MgAl2O4 (space group Cmcm), Ir substituting for Al, 1 in 12 / DFT-r2SCAN / computed maximum gap around the Fermi energy 3.279 eV / computed energy separation between the highest filled and lowest empty states 3.279 eV
CrMnO4 (space group Cmcm) / DFT-HSE06 (remark: not the ground state) / computed maximum gap around the Fermi energy 1.974 eV / computed energy separation between the highest filled and lowest empty states 1.974 eV / maximum local spin moment 4.352 μB
wurtzite GaP / evGW@r2SCAN / computed maximum gap around the Fermi energy 2.274 eV / computed energy separation between the highest filled and lowest empty states 2.274 eV [experiment: GaP (P63mc): band gap 2.19 eV (nanostructure, film, 10 K, photoluminescence excitation)]
La2PoH4 (space group R-3m), Sb at the Po position, on 1 of 4 sublattice sites / DFT-HSE06 / computed maximum gap around the Fermi energy 1.435 eV / computed energy separation between the highest filled and lowest empty states 0.000 eV